A (110)-oriented surface of RbSb₂ (C2/m, monoclinic) (film thickness 8.0 Å) was studied in HSE, where its calculated band gap equals 1.03 eV.
A sheet of TiVSn2S8 (P2/m) (2 layers) was studied in r2SCAN+D3(BJ), where its calculated band gap equals 0.00 eV.
Within HSE, Sr₂SiF₈ (C2/m, monoclinic) is found to have a calculated band gap of 8.90 eV.
Within HISS, a (100)-oriented surface of Cd₅Se₃Te₂ (I-4m2, tetragonal) (film thickness 8.8 Å) is found to have a calculated band gap of 2.32 eV. Measurements on CdSe0.6Te0.4 (hexagonal, P63mc) find a band gap of 1.55 eV (film, optical absorption).
Within r²SCAN, a (010)-oriented surface of TiZrSi₄ (P-1, triclinic) (film thickness 10.0 Å) is found to have a calculated band gap of 0.00 eV.
A thin (11-20)-oriented layer of NiCoIn₂Sb₂ (thickness ≈ 9 Å, indexed as {110} in the underlying cubic cell, Au substituted for the outermost Co) was studied in GGA-PBEsol, where its calculated band gap equals 0.00 eV.
Within BLYP, a (100)-oriented surface of CoLaN₃ (P-1, triclinic) (film thickness 4.0 Å) is found to have a calculated band gap of 0.27 eV.
A thin (001)-oriented layer of AuY₅Te₄ (roughly 9 angstroms thick, using the ordered phase's crystallographic axes, outermost yttrium atoms replaced by gadolinium) was studied in HISS, where its calculated band gap equals 0.00 eV.
rock-salt tin monoselenide (Fm-3m, cubic) was studied in r²SCAN, where its calculated band gap equals 0.00 eV. In experiments on SnSe (orthorhombic (GeS-type, Pnma)), the band gap is 0.89 eV (single crystal, 300 K, optical absorption).
Within GGA-PBEsol, a (11-20)-oriented surface of Cd₂SSe (P3m1, trigonal) (film thickness 4.2 Å) is found to have a calculated band gap of 2.24 eV.
Within HSE, Ni₂FeMn₃ (P4/mmm, tetragonal) is found to have a calculated band gap of 0.00 eV.
Al₂MoW (P4mm, tetragonal) was studied in HSE03+SOC, where its calculated band gap equals 0.00 eV.
The (100) surface of SrIr2Si2 (P4/nmm) (8.3 Å film) was studied in HSE, where its calculated band gap equals 0.00 eV.
Within optB88-vdW, Sr₄SbBr₅ (C2/m, monoclinic) is found to have a calculated band gap of 1.47 eV.
Within HSE, AlNbC (P4/nmm, tetragonal) is found to have a calculated band gap of 0.00 eV.
Within HSE, a (100)-oriented surface of CrB-type GaSc (film thickness 7.9 Å) is found to have a calculated band gap of 0.00 eV.
Within HSE, the (110) surface of cubic BaF2 (Fm-3m) (8.7 Å film) is found to have a calculated band gap of 7.32 eV. When bulk BaF2 (cubic fluorite, Fm-3m) is measured, the band gap is 11.0 eV.
Within HSE06+D3(BJ), PdNb2Se6 (C2/m) is found to have a calculated band gap of 0.00 eV.
Ag₂SiS₃ (P2₁/c, monoclinic) was studied in GGA-PBEsol, where its calculated band gap equals 1.32 eV.
The (100) surface of GdCu2Ge2 (I4/mmm) (4.0 Å film) was studied in GGA-PBEsol, where its calculated band gap equals 0.00 eV.
The (100) surface of KZrF5 (Immm) (10.4 Å film) was studied in r²SCAN, where its calculated band gap equals 6.40 eV.
A (110)-oriented surface of GaCuZrSe₃ (Cmcm, orthorhombic) (film thickness 10.8 Å) was studied in r²SCAN, where its calculated band gap equals 0.96 eV.
A sheet of PdTaF6 (C2/m) (1 layer) was studied in r2SCAN+D3(BJ), where its calculated band gap equals 0.00 eV.
Within OFR2, NbCaO₃ (Pnma, orthorhombic) is found to have a calculated band gap of 0.00 eV.